When BaNi3Ag2 (space group P6/mmm) is calculated with WC, the electronic density of states near the Fermi level (within about 0.2 eV) is 0.981 states/eV per atom.
We ran DFT (PBEsol) on YScIn2N4 (space group Pmm2) (-3% uniaxial strain along [001], other dimensions held) and found that its E_strain is 12.66 meV per atom and its stress along the uniaxial loading direction (positive for tension) is -10.95 GPa.
When Rb2Li2Cd2Se3S (space group C2) is calculated with r2SCAN+D3(BJ), the atomic volume is 25.6 Å³ per atom.
We ran DFT (r2SCAN) on RhIn2 (space group I4/mcm) (remark: doubtful; without LO-TO splitting) and found that its maximum zone-center phonon frequency (no LO-TO splitting) is 208 cm^-1.
When Hf3TiP4 (space group P3m1) (at 7.5 GPa) is calculated with BLYP, the electronic density of states near the Fermi level (within about 0.2 eV) is 0.316 states/eV per atom.
We ran DFT (PBEsol) on ZnTe (space group F-43m) (-1.5% biaxial strain in the (001) plane) (remark: without LO-TO splitting) and found that its maximum zone-center phonon frequency (no LO-TO splitting) is 186 cm^-1. Experiment gives unstrained ZnTe (zinc blende, F-43m) a highest zone-centre phonon of 177 cm⁻¹ (single crystal, 300 K, off-resonance Raman).
When Cs3Au2Br (space group Immm, no. 71) (P = 4 GPa) is calculated with DFT (r2SCAN), the first-shell Br bond distance (max.) is 3.423 Å and the relative volume change is -24.08 %.
We ran r2SCAN+SOC on RuAg (space group Pm-3m, no. 221) and found that its atomic volume is 15.3 Å³ per atom.
We ran DFT (PBEsol) on CsKRb2Te2 (space group P-3m1, no. 164) and found that its theoretical density is 4.000 g cm⁻³, its average nearest-neighbor distance ⟨dNN⟩ is 3.635 Å, its lattice parameter along the a axis is 6.025 Å, its cell parameter along the c axis is 7.897 Å and its mean distance between the rubidium site and the 7 closest atoms is 3.735 Å.
When Ba4B2O6BrCl (space group P3m1, no. 156) is calculated with DFT (PBEsol), the aggregate compressional wave velocity VP is 4.114 km/s, the polycrystalline shear wave velocity is 2.154 km/s and the θD from the mean sound velocity is 264.9 K.
We ran DFT (PBEsol) on Li5Ni (space group P-62m, no. 189) and found that its stiffness matrix element C33 is 55.12 GPa, its stiffness matrix element C44 is 9.73 GPa, its ν_VRH is 0.344, its aggregate compressional wave velocity VP is 4.686 km/s, its polycrystalline shear wave velocity is 2.287 km/s and its θD from the mean sound velocity is 309.6 K.
We ran MS-PBEl on Rb2SO2F4 (space group I4/mmm, no. 139) and found that its conduction-band effective mass is 0.92 m_e.
We ran DFT (r2SCAN) on V2CSn MAX phase (space group P63/mmc) and found that its lowest Γ-point phonon frequency excluding acoustic modes (imaginary reported as negative) is 74.70 cm^-1.
When AuInPd2 (space group P4/mmm, no. 123) is calculated with N12 (remark: doubtful), the Fermi-surface average of vF is 7.967 10⁵ m/s.
When GeBi2Te4 (space group R-3m, no. 166) (ε_[1-100] = -0.75%, uniaxial) is calculated with r2SCAN+rVV10, the lattice parameter along the a axis is 4.311 Å, the cell parameter along the c axis is 42.10 Å, the theoretical density is 7.326 g cm⁻³, the average nearest-neighbor distance ⟨dNN⟩ is 3.020 Å, the minimum first-shell coordination distance d_min of Te is 2.988 Å and the first-shell Te bond distance (max.) is 3.258 Å. Measurements on unstrained GeBi2Te4 (hexagonal, R-3m) find a density of 7.54 g/cm³. Measurements on unstrained GeBi2Te4 (trigonal, R-3m) find a = 4.322 Å.
We ran DFT (PBEsol) on Sc2AgAl (space group P4/mmm, no. 123) (at the lattice parameters of Sc2CuAl) (remark: without LO-TO splitting) and found that its maximum zone-center phonon frequency (no LO-TO splitting) is 314 cm^-1.
We ran DFT (r2SCAN) on ZrSe2 (space group P2_1/m, no. 11) (at the lattice parameters of ZrS2) and found that its average nearest-neighbor distance ⟨dNN⟩ is 2.609 Å and its average distance from the Se site to its first coordination shell is 2.674 Å.
We ran hybrid DFT (HSE06) on Bi2O2Se (space group I4/mmm, no. 139) ([100]–[001] shear strain: +2.4%) and found that its computed band gap Eg is 1.11 eV.
When Sc2SiO5 (space group Cmc2_1, no. 36) is calculated with DFT (PBEsol), the polycrystalline shear wave velocity is 4.517 km/s and the θD from the mean sound velocity is 665.7 K.
We ran DFT (r2SCAN) on BeAlSiPN2 (space group Cc) and found that its average nearest-neighbor distance around N (CN = 4) is 1.860 Å and its average nearest-neighbor distance around P (CN = 4) is 2.163 Å.
When Rh3ZnGa2 (space group P4/mmm, no. 123) is calculated with PET-OMat-S (machine-learned potential), the formation energy from the elements is -0.63 eV/atom.
We ran LAK on TaVSi (space group Imma, no. 74) and found that its electronic density of states near the Fermi level (within about 0.2 eV) is 0.604 states/eV per atom.
We ran DFT (r2SCAN) on BaPt3Ag2 (space group P6/mmm, no. 191) and found that its formation energy from the elements is -0.47 eV/atom.
When BeInAlSe4 (space group I-4, no. 82) is calculated with DFT (PBEsol), the static relative permittivity is 10.1.